DFT results

GGA-PBEsol predicts that La₂HgPbSi₂ (Imm2, orthorhombic) (uniaxial [100] strain of +1.5%, laterally clamped) has a density of states within about 0.2 eV of the Fermi level of 0.378 states/eV per atom, an energy relative to the unstrained cell of 1.879 meV/atom and a uniaxial stress, positive in tension of 1.558 GPa.
SCAN gives InLiO (C2/m) (at 4 GPa) a density of states within about 0.4 eV of the Fermi level of 0.116 states/eV per atom.
r²SCAN+rVV10 predicts that AlBN₂ (P3̄m1, trigonal) has a volume of 12 Å³/atom.
rVV10 predicts that diamond cubic tin has a volume of 37 Å³/atom. Measurements on it find a volume of 34.19 Å³/atom (diffraction).